PBE0 gives P_O (site 2 of 3) in Mn₄SnO₈ [C2/m, no. 12] (1 in every 16 substituted) (remark: not the ground state) a calculated largest eigenvalue gap in the neighborhood of the Fermi level of 2.701 eV, a calculated occupied-unoccupied gap of 2.701 eV, a total spin moment ms of the cell of 33 μB and a highest spin magnetic moment among all atomic sites of 4.412 μB.
HSE06 hybrid DFT gives As_Sn in Ca₆Sn₂NF [I4/mmm, no. 139] (1 in every 6 substituted) a calculated largest eigenvalue gap in the neighborhood of the Fermi level of 0.567 eV and a calculated occupied-unoccupied gap of 0.000 eV.
AK13 gives a neutral Si-on-Ge antisite (site 5 of 12) in Ge3Si [Cm] (64-atom cell) a calculated largest eigenvalue gap in the neighborhood of the Fermi level of 1.190 eV and a calculated occupied-unoccupied gap of 1.190 eV.
HISS predicts that a neutral Te-on-Bi antisite in a sheet of SiBiTe3 (30-atom cell) has a calculated largest eigenvalue gap in the neighborhood of the Fermi level of 1.268 eV, a total spin moment ms of the cell of 1 μB and a highest spin magnetic moment among all atomic sites of 0.365 μB.
MGGAC predicts that Se substituting for Te (next to 4 Hg) in Mg3Hg2ZnTe6 [P3m1] (1 in 18) has a calculated largest eigenvalue gap in the neighborhood of the Fermi level of 1.285 eV and a calculated occupied-unoccupied gap of 1.285 eV.
HSE06 hybrid DFT gives Be₆Cd₂Zn₄Te₁₁Br [Cm, no. 8] (middle dopant pair) (remark: doubtful) a calculated largest eigenvalue gap in the neighborhood of the Fermi level of 1.524 eV.
HSE12 gives Al6As5Sb [Pmm2] a calculated largest eigenvalue gap in the neighborhood of the Fermi level of 1.762 eV and a calculated occupied-unoccupied gap of 1.762 eV.
HSE06 hybrid DFT gives neutral Va_Li (6-fold site) in Li₂CrCl₄ [C2/c, no. 15] (28 atoms per supercell) (remark: not the ground state; doubtful) a calculated largest eigenvalue gap in the neighborhood of the Fermi level of 1.756 eV.
HSE06 hybrid DFT predicts that Rb₂Te₅ [C2/m, no. 12] has a calculated largest eigenvalue gap in the neighborhood of the Fermi level of 0.981 eV and a calculated occupied-unoccupied gap of 0.981 eV.
HISS predicts that Si substituting for Sb in FrMnSb [P4/nmm] (1 in 8) (remark: doubtful) has a calculated largest eigenvalue gap in the neighborhood of the Fermi level of 0.468 eV.
DD-RSH-CAM gives Ti_Se in TeSeO₄ [Cc, no. 9] (1 in every 4 substituted) a calculated largest eigenvalue gap in the neighborhood of the Fermi level of 5.140 eV and a calculated occupied-unoccupied gap of 5.140 eV.
GGA-PBEsol gives SrBe2P2 [I4/mmm] a calculated largest eigenvalue gap in the neighborhood of the Fermi level of 0.596 eV and a calculated occupied-unoccupied gap of 0.596 eV.
HSE06 hybrid DFT gives Sb_Nb in monoclinic aluminum niobate (1 in every 6 substituted) a calculated largest eigenvalue gap in the neighborhood of the Fermi level of 5.052 eV and a calculated occupied-unoccupied gap of 5.052 eV.
HSE06 hybrid DFT predicts that La_V in scheelite-type lutetium orthovanadate [I4₁/a, no. 88] (La doping level: 12.5%) (remark: doubtful: the cell's symmetry or starting geometry may have kept it from a lower structure) has a calculated largest eigenvalue gap in the neighborhood of the Fermi level of 2.653 eV, a calculated occupied-unoccupied gap of 0.337 eV and a highest spin magnetic moment among all atomic sites of 0.346 μB. Experimentally, undoped LuVO4 (I41/amd) has a band gap of 3.8 eV (single crystal).
r2SCAN meta-GGA gives Sb_Si in monoclinic Cu₂SiS₃ (Sb doping level: 16.7%) a calculated largest eigenvalue gap in the neighborhood of the Fermi level of 1.451 eV and a calculated occupied-unoccupied gap of 0.000 eV. Experiment gives undoped Cu2SiS3 (Cc) a band gap of 2.56 eV (powder).
DD-r2SCANH predicts that neutral Va_Te (next to 1 Mg and 3 Zn) in MgZn₃S₂Te₂ [Pm, no. 6] (32 atoms per supercell) has a calculated largest eigenvalue gap in the neighborhood of the Fermi level of 2.629 eV and a calculated occupied-unoccupied gap of 2.629 eV.
DFT-LDA predicts that Al_Cd in Cd₂Zn₂SSe₃ [Amm2, no. 38] (1 in every 8 substituted) has a calculated largest eigenvalue gap in the neighborhood of the Fermi level of 0.611 eV and a calculated occupied-unoccupied gap of 0.000 eV.
B3PW91 predicts that P_O (4-fold site) in Sr₃Sc₂O₅Te [P4/mmm, no. 123] (P doping level: 10%) (remark: doubtful: the moment doesn't fit the electron count, so bands are partly filled on this k-mesh) has a calculated largest eigenvalue gap in the neighborhood of the Fermi level of 1.536 eV, a calculated occupied-unoccupied gap of 0.000 eV, a total spin moment ms of the cell of 0.508 μB and a highest spin magnetic moment among all atomic sites of 0.167 μB.
HSE06 hybrid DFT gives Bi_Se in SrLaAsSe [R3m, no. 160] (1 in every 7 substituted) (remark: doubtful) a calculated largest eigenvalue gap in the neighborhood of the Fermi level of 0.566 eV and a total spin moment ms of the cell of 1 μB.
r2SCAN+rVV10 predicts that As_P in dittmarite-type KH₂CoPO₅ (1 in every 4 substituted) has a calculated largest eigenvalue gap in the neighborhood of the Fermi level of 1.499 eV and a calculated occupied-unoccupied gap of 1.499 eV.
HSE06 hybrid DFT gives Bi_Te (site 2 of 3) in Cd₃SeTe₂ [P-4m2, no. 115] (1 in every 8 substituted) (remark: doubtful: the cell isn't fully relaxed) a calculated largest eigenvalue gap in the neighborhood of the Fermi level of 0.555 eV and a calculated occupied-unoccupied gap of 0.000 eV.
HISS gives Ga₂Al₆B₈CN₁₅ [P1, no. 1] a calculated largest eigenvalue gap in the neighborhood of the Fermi level of 2.445 eV and a highest spin magnetic moment among all atomic sites of 0.365 μB.
HSE06 hybrid DFT gives O_F in SrPdF₆ [R-3, no. 148] (1 in every 24 substituted) (remark: doubtful) a calculated largest eigenvalue gap in the neighborhood of the Fermi level of 3.389 eV.
GGA-PBEsol gives melilite-type Sr₂ZnGe₂OS₆ a calculated largest eigenvalue gap in the neighborhood of the Fermi level of 2.308 eV and a calculated occupied-unoccupied gap of 2.308 eV. As measured, Sr2ZnGe2OS6 (P-421m) has a band gap of 3.0 eV (tetragonal).
HSEsol predicts that a neutral I-on-Pb antisite in BaPb2I6 [R-3m] (36-atom cell) has a calculated largest eigenvalue gap in the neighborhood of the Fermi level of 0.680 eV, a calculated occupied-unoccupied gap of 0.643 eV, a total spin moment ms of the cell of 1 μB and a highest spin magnetic moment among all atomic sites of 0.473 μB.
DD-RSH-CAM gives GeSi₅ [P-6m2, no. 187] a calculated largest eigenvalue gap in the neighborhood of the Fermi level of 0.905 eV and a calculated occupied-unoccupied gap of 0.905 eV.
HSE06 hybrid DFT predicts that neutral Pb_Sn in MgPbSnS₃ [P3m1, no. 156] (24 atoms per supercell) has a calculated largest eigenvalue gap in the neighborhood of the Fermi level of 0.630 eV and a calculated occupied-unoccupied gap of 0.630 eV.
DFT-LDA gives a two-dimensional crystal of Bi₂S₂Se a calculated largest eigenvalue gap in the neighborhood of the Fermi level of 0.964 eV and a calculated occupied-unoccupied gap of 0.964 eV.
HSE12s predicts that neutral Va_O (next to 2 Fe and 2 Ni) in inverse spinel nickel ferrite [Imma, no. 74] (28 atoms per supercell) (remark: doubtful) has a calculated largest eigenvalue gap in the neighborhood of the Fermi level of 1.313 eV.
PBEsol+SOC predicts that Mg₇PTe₈ [P1, no. 1] (middle dopant pair) has a calculated largest eigenvalue gap in the neighborhood of the Fermi level of 0.988 eV and a calculated occupied-unoccupied gap of 0.988 eV.
WC predicts that Ga₃Al₃P₄Sb₂ [Cm, no. 8] has a calculated largest eigenvalue gap in the neighborhood of the Fermi level of 0.785 eV and a calculated occupied-unoccupied gap of 0.785 eV.
r2SCAN meta-GGA gives B substituting for Cu in MgCu2SiS4 [Pmn21] (1 in 8) a calculated largest eigenvalue gap in the neighborhood of the Fermi level of 1.827 eV and a calculated occupied-unoccupied gap of 1.827 eV. As measured, undoped MgCu2SiS4 (Pmn21) has a band gap of 3.2 eV (powder, UV/Vis/NIR diffuse reflectance).